compound; space group; case; method; remark; result; observed
AgHg₂BS₄; I4̄; fixed AgHg₂BSe₄ cell; DFT-PBEsol; without LO-TO splitting; highest zone-center phonon frequency 504 cm⁻¹; -
Li2ZnSiS4; I-42m; -; DFT-PBEsol; -; formation energy -1.02 eV per atom; -
CaRuRhP₂; I4̄m2; -; DFT-HSE06; -; "elastic constant C33 190.5 GPa; elastic constant C44 92.57 GPa; Poisson's ratio (Hill average) 0.219; longitudinal speed of sound in a polycrystal 6.552 km/s; transverse speed of sound in a polycrystal 3.930 km/s; elastic Debye temperature 518.9 K"; -
Zr₂N₂O; I4/mmm; (001) biaxial strain, ε = +0.8%; DFT-PBEsol; -; "energy relative to the unstrained cell 1.350 meV/atom; mean in-plane stress, positive in tension 1.589 GPa"; -
PCl3; P-1; -; DFT (LDA); -; volume 24.5 Å³ per atom; -
Ba₂ReH₇; Cm; -; WC; -; formation energy -0.45 eV per atom; -
V₃C₂N; Immm; (001) biaxial strain, ε = +1%; MACE-MPA-0 (machine-learned potential); -; volume 9.0 Å³ per atom; -
Pb3SSe2; I4/mmm; -; optB86b-vdW; -; volume 28.2 Å³ per atom; -
AuCuSc2Te4; I-42m; on the lattice of AuCuIn2Te4; PET-OMAD-S+D3(BJ) (machine-learned potential); -; lowest optical phonon at the zone centre (negative if imaginary) -27.64 cm⁻¹; -
ScZnInO₄; Imma; -; PET-OMat-S (machine-learned potential); -; "shear modulus (Hill average) 63.44 GPa; Young's modulus (Hill average) 165.3 GPa; Poisson's ratio (Hill average) 0.303; longitudinal speed of sound in a polycrystal 6.458 km/s; transverse speed of sound in a polycrystal 3.433 km/s; elastic Debye temperature 489.0 K"; -
Zr₂Ti₃VO₂; Imm2; -; DFT-r2SCAN; -; "density of states within about 0.4 eV of the Fermi level 0.636 states/eV per atom; shear modulus (Hill average) 91.74 GPa; Young's modulus (Hill average) 231.2 GPa; highest zone-centre vibration of the computed cell 526.9 cm⁻¹; energy of mixing from ZrTi2O and ZrV2O in the Cmmm structure 3.918 meV/atom; Poisson's ratio (Hill average) 0.260"; -
CoAu₂CuSn₂; Immm; [100] axis strained uniaxially by -1.5%; DFT-PBEsol; not the ground state; calculated band gap 0.00 eV; -
ScZrN₂; P4/mmm; [110] axis strained uniaxially by -1%; DFT-PBEsol; without LO-TO splitting; highest zone-center phonon frequency 538 cm⁻¹; -
AgLiHgSiSe4; I-4; -; DFT-r2SCAN; without LO-TO splitting; highest zone-center phonon frequency 421 cm⁻¹; -
CdAs2; P-3m1; -; DFT-r2SCAN; -; calculated band gap 0.00 eV; CdAs2 (I4122): band gap = 1.0 eV (298 K)
TaPd2Ga; P4/mmm; -; MACE-MPA-0 (machine-learned potential); -; lowest optical phonon at the zone centre (negative if imaginary) 83.26 cm⁻¹; -
K₃F₂Br; Immm; +4.5% strain along [100], no Poisson relaxation; r2SCAN+rVV10; -; "energy relative to the unstrained cell 4.691 meV/atom; uniaxial stress, positive in tension 1.297 GPa"; -
ZrTiPd; P4/nmm; -; DFT-PBEsol; -; lowest optical phonon at the zone centre (negative if imaginary) 88.08 cm⁻¹; -
Zr₂Al; I4/mcm; fixed Zr₂Si cell; DFT-HSE06; -; lowest optical phonon at the zone centre (negative if imaginary) 115.0 cm⁻¹; -
antifluorite Mg₂Si; -; (001) biaxial strain, ε∥ = +2%, ε⊥ = 0; LC-ωPBE; -; calculated band gap 4.22 eV; unstrained Mg2Si (antifluorite, Fm-3m): band gap = 0.78 eV (indirect, extrapolated to 0 K, electrical measurements)
3R-WSe2; R3m; +1% biaxial strain in the (0001) plane; HSE06+D3(BJ); -; volume 19.2 Å³ per atom; unstrained WSe2 (P63/mmc): volume = 20.26 Å³/atom (diffraction)
Ga₄AlPSb₄; R3m; -; DFT-r2SCAN; without LO-TO splitting; highest zone-center phonon frequency 348 cm⁻¹; -
AgInSb; Fmmm; -; vdW-DF-C09; -; density of states within about 0.2 eV of the Fermi level 0.436 states/eV per atom; -
GaAlB₂As₄; Amm2; -; DFT-PBEsol; -; "longitudinal speed of sound in a polycrystal 6.111 km/s; transverse speed of sound in a polycrystal 3.633 km/s; elastic Debye temperature 458.2 K"; -